{"formula": "ScInN2", "sg": "P3m1", "xc": "DFT (PBE)", "atomic volume [Å³/atom]": 15.2}
{"formula": "Ti2CGe MAX phase", "sg": "P63/mmc", "case": "+3% biaxial strain in the (0001) plane", "xc": "DFT (r2SCAN)", "atomic volume [Å³/atom]": 13.9}
{"formula": "Ca2ZnN2", "sg": "I4/mmm", "xc": "PET-OMat-S (machine-learned potential)", "atomic volume [Å³/atom]": 16.4, "experimental value": "volume 16.26 Å³/atom (diffraction)"}
{"formula": "NbRuPtTi", "sg": "P4mm", "xc": "PET-MAD-S 1.6 (machine-learned potential)", "atomic volume [Å³/atom]": 15.6}